First-principles data

At the PBEsol+DMFT level, BaCuO2 in Cmmm (-0.8% uniaxial strain along [010]) shows a theoretical band gap of 1.66 eV. At the vdW-DF2 level, AlSb (aluminum antimonide) in P6_3/mmc, No. 194 shows a volume of 26.7 Å³ per atom. Experimentally, AlSb (F-43m) has a volume of 28.86 Å³/atom (diffraction). At the HSE06+D3 level, HgO in P3221 (+2% uniaxial strain along [11-20], other dimensions held) (remark: doubtful) shows a hole mass (harmonic mean over directions) of 1.662 m_e. At the DFT (LDA) level, InB5P3Sb3 in P3m1, No. 156 (remark: doubtful: it includes the strain energy of another functional's geometry) shows a formation energy of 0.09 eV per atom. At the hybrid DFT (HSE06) level, CrAl in Fd-3m shows a largest spin moment on one atom of 3.587 μB. According to PBEsol+D3(BJ), BeAs2 in C2/c (-1.6% biaxial strain in the (001) plane) has a theoretical smallest direct gap of 0.295 eV. At the DFT (r2SCAN) level, Ag3AlS4 in Fmm2, No. 42 shows a density of states within about 0.4 eV of the Fermi level of 0.613 states/eV per atom. At the rev-vdW-DF2 level, Bi3Se4 in R-3m, No. 166 shows a volume of 29.1 Å³ per atom. Experimentally, it has a volume of 29.67 Å³/atom (diffraction). At the optB86b-vdW level, C16H8N2 in P-1, No. 2 (remark: doubtful: it includes the strain energy of another functional's geometry) shows a formation energy of 0.09 eV per atom. At the hybrid DFT (HSE06) level, SrMg2O3 in Immm, No. 71 shows a density of 4.177 g/cm³, a mean distance to the nearest neighbour of 2.121 Å, a lattice constant a of 3.358 Å, a lattice constant b of 4.137 Å, a lattice constant c of 10.54 Å and a mean distance from the Sr site to its 8 nearest neighbours of 2.687 Å. At the DFT (PBEsol) level, CsHgGaF6 in P312 (+1.5% shear strain between [11-20] and [1-100]) (remark: doubtful: two programs disagree under PBEsol) shows a hole mass (harmonic mean over directions) of 8.482 m_e. According to DFT (r2SCAN), ZrTiSi3 in Cmmm has a formation energy of -0.35 eV per atom. At the PET-MAD-S 1.6 (machine-learned potential) level, MgRuIn in Amm2, No. 38 (remark: without LO-TO splitting) shows a highest zone-center phonon of 327 cm⁻¹. According to DFT (r2SCAN), Mg2Zn6SeSTe6 in Cm, No. 8 (at the lattice parameters of Cd2Zn6SeSTe6) has an electron effective mass of 0.14 electron masses. According to DFT (PBEsol), PuSe2 (plutonium diselenide) in P4/nmm, No. 129 (+1% (001) biaxial strain) has a strain normal to the (001) plane of -0.656 %. At the DFT (PBEsol) level, Sr2OPo in P4/nmm, No. 129 shows a lowest optical phonon at the zone centre (negative if imaginary) of 35.82 cm⁻¹, a mean electronic relative permittivity of 6.163 and a long-wavelength refractive index (mean over directions) of 2.483.